Computed values

When a 2D sheet of ordered MoSe$_{0.5}$Te$_{1.5}$ (+1% uniaxial strain in its plane, at right angles to a shortest lattice vector, other dimensions held) is calculated with Stillinger-Weber (force field), the E$_{strain}$ is 0.984 meV atom⁻¹ and the in-plane uniaxial stress (+ tensile, − compressive) is 0.882 N/m.

We ran DFT (PBEsol) on Ti$_{4}$CN$_{3}$ (Pmmm) (remark: without LO-TO splitting) and found that its highest phonon wavenumber at q = 0 (without LO–TO splitting) is 668 cm⁻¹.

We ran SCAN on La$_{2}$NiGeO$_{6}$ (P4/mmm) and found that its electronic density of states near the Fermi level (within about 0.2 eV) is 0.034 states/eV per atom and its spin polarisation in the vicinity of the Fermi level is 0.51 %.

We ran r2SCAN meta-GGA on Cd$_{6}$Te$_{5}$Se (P31m) (+2.4% biaxial strain in the (0001) plane) and found that its computed band gap E$_{g}$ is 1.00 eV.

We ran PET-OMat-S (machine-learned potential) on Mn$_{2}$PdZn (P4/mmm) (+2.4% biaxial strain in the (001) plane) (remark: not the ground state) and found that its volume per atom is 15.0 Å3/atom.

When Ni$_{3}$Cu$_{5}$ (Cm) is calculated with EAM (force field), the volume per atom is 11.6 Å3/atom.

We ran r2SCAN meta-GGA on ordered YSc$_{2.5}$In$_{0.5}$N$_{4}$ (C222) and found that its volume per atom is 12.5 Å3/atom.

In experiments on TiSi (Pnma), the formation enthalpy is -143 kJ/mol (mass spectrometry). When FeB-type TiSi is calculated with DFT-LDA (remark: doubtful: it includes the strain energy of another functional's geometry), the E$_{f}$ is -0.84 eV per atom.

When Zn4TeSe3 (R3m) is calculated with optB88-vdW, the E$_{f}$ is -0.61 eV per atom.

We ran SevenNet-l3i5 (machine-learned potential) on LiFeS2O8 (C2/m) (+1.5% biaxial strain in the (100) plane) and found that its volume per atom is 12.5 Å3/atom.

When Mn3Ga (I4/mmm) is measured, the ordered moment is 3 μB (powder, for Mn, neutron diffraction). We ran DFT-LDA on Mn$_{3}$Ga (Pm$\bar{3}$n) (remark: not the ground state; doubtful) and found that its electronic density of states near the Fermi level (within about 0.2 eV) is 1.460 states/eV per atom and its maximum local spin moment is 0.000 μ_B.

When PbSrTi2O6 (Fm-3m) is calculated with DFT (PBEsol) (remark: without LO-TO splitting), the highest phonon wavenumber at q = 0 (without LO–TO splitting) is 813 cm⁻¹.

When CuAu-ordered In$_{0.5}$Ga$_{0.5}$Sb (-0.5% biaxial strain in the (001) plane) is calculated with DFT-LDA, the cell length a is 4.389 Å, the c-axis lattice parameter is 6.270 Å, the mass density is 5.886 g cm⁻³, the average nearest-neighbor distance is 2.668 Å, the shortest Ga–X distance (X in the first shell) is 2.638 Å and the longest Ga–X distance (X = first-shell neighbor) is 2.638 Å.

When OsSi (P213) is measured, the volume is 13.22 Å³/atom (diffraction). When B20 OsSi is calculated with r2SCAN meta-GGA, the volume per atom is 13.5 Å3/atom.

When HfMoN$_{2}$ (P$\bar{6}$m2) is calculated with optB88-vdW (remark: doubtful), the mean magnitude of the group velocity on the Fermi surface is 2.795 10⁵ m/s.

We ran DFT (PBEsol) on Ta2NbC3 (Immm) (-1.2% uniaxial strain along [100]) and found that its longest Ta–X distance (X = first-shell neighbor) is 2.226 Å and its mean ε$_{trans}$ is 0.303 %.